{"compound": "Ni3Zn4Ge4", "space_group": "P-43m", "method": "DFT-r2SCAN", "magnetization M [Bohr magnetons per atom]": 0.0}
{"compound": "NaY3Se4", "space_group": "R-3m", "method": "DFT-r2SCAN", "average volume per atom [Å³/atom]": 25}
{"compound": "In2TeO6", "space_group": "P42/mnm", "system": "temperature: 300", "method": "Boltzmann equation in r²SCAN", "average lattice thermal conductivity at room temperature (r2SCAN) [W/m·K]": 19.9, "lattice contribution to the thermal conductivity along the least conducting axis at room temperature, calculated by solving the BTE with the r²SCAN functional [W/m·K]": 19.39, "κL,max/κL,min at room temperature (r2SCAN, BTE)": 1.08, "mean relative spectral width of the phonon modes at room temperature from Boltzmann transport theory at the r²SCAN level [%]": 1.07, "proportion of κL due to wave-like phonon tunnelling at room temperature (Boltzmann equation, r2SCAN) [%]": 1.93}
{"compound": "AgZn2InTe4", "space_group": "I-42m", "system": "temperature: 300", "method": "r²SCAN+rVV10", "c-axis lattice thermal conductivity at room temperature from the Boltzmann transport equation with r2SCAN [W/m·K]": 3.29}
{"compound": "scandium monoselenide (ScSe)", "space_group": "P63/mmc", "system": "(10-10) surface plane", "method": "DFT-r2SCAN", "surface energy γ [J/m2]": 0.7}
{"compound": "NiGeO3", "space_group": "R-3", "method": "DFT-HSE06", "calculated minimum direct band gap [eV]": 4.85}
{"compound": "PtTiO4", "space_group": "I41md", "system": "temperature: 300", "method": "r²SCAN+U", "largest eigenvalue of κ_lat (r2SCAN+U, phonon BTE, T = 300 K) [W/m·K]": 21.10, "average lattice thermal conductivity of the isotopically pure crystal at room temperature (BTE, r2SCAN+U) [W/m·K]": 18.30, "four-phonon contribution to the total scattering rate of heat-carrying phonons at room temperature (BTE, r2SCAN+U) [%]": 4.7, "Λ50 (r2SCAN+U phonon BTE, 300 K) [nm]": 72.4, "lattice thermal conductivity along the a axis at room temperature from the Boltzmann transport equation with r2SCAN+U [W/m·K]": 16.77, "r2SCAN+U phonon thermal conductivity in the b direction at room temperature from the Boltzmann transport equation [W/m·K]": 16.77}
{"compound": "Ge2Te3", "space_group": "R-3", "system": "(0001) surface", "method": "r²SCAN+rVV10", "surface energy γ [J/m2]": 0.1}
{"compound": "nickel bromate (Ni(BrO3)2)", "space_group": "P21/c", "method": "r²SCAN+U", "maximum on-site magnetic moment [μ_B]": 1.71, "net magnetization [T]": 0.19, "energy change from FM to the most stable non-FM ordering [meV per magnetic atom]": 1}
{"compound": "(S6)(As4O6)", "space_group": "R-3m", "method": "HSE06+D3", "calculated energy gap [eV]": 3.2}
{"compound": "copper scandium oxide (CuScO2)", "space_group": "P2/c", "measured": "CuScO2 (3-layer polytype, R-3m): optical gap 3.88 eV (powder, UV-vis absorption spectra)", "method": "DFT-HSE06", "calculated minimum direct band gap [eV]": 2.97, "D_calc [g cm⁻³]": 4.75, "formation energy ΔEcp relative to the most competing phases [meV/atom]": 64}
{"compound": "ScHfN2", "space_group": "Pmmn", "method": "phonons alone in r²SCAN, at 300 K", "electronic mean free path ℓ at room temperature calculated with r²SCAN [nm]": 9.5}
{"compound": "Zn2W3O8", "space_group": "P213", "method": "r²SCAN+U", "D_calc [g cm⁻³]": 8.81, "formation energy ΔEcp relative to the most competing phases [meV/atom]": 117}
{"compound": "YCo2Si2", "space_group": "C2/m", "method": "DFT-r2SCAN", "remark": "the magnetic order is undecided", "maximum on-site magnetic moment [μ_B]": 0.64, "net magnetization [T]": 0.00, "spin polarization ratio at the Fermi energy (absolute value) [%]": 0.00, "energy change from FM to the most stable non-FM ordering [meV per magnetic atom]": -4}
{"compound": "gallium nitride (GaN)", "space_group": "P42/mnm", "measured": "GaN (2H, P63mc): band gap 3.39 eV (direct)", "method": "DFT-HSE06", "calculated minimum direct band gap [eV]": 3.19}
{"compound": "Cr3Mo8N12", "space_group": "P-31m", "method": "DFT-r2SCAN", "maximum on-site magnetic moment [μ_B]": 1.88, "net magnetization [T]": 0.00, "spin polarization ratio at the Fermi energy (absolute value) [%]": 0.00, "energy change from FM to the most stable non-FM ordering [meV per magnetic atom]": -5}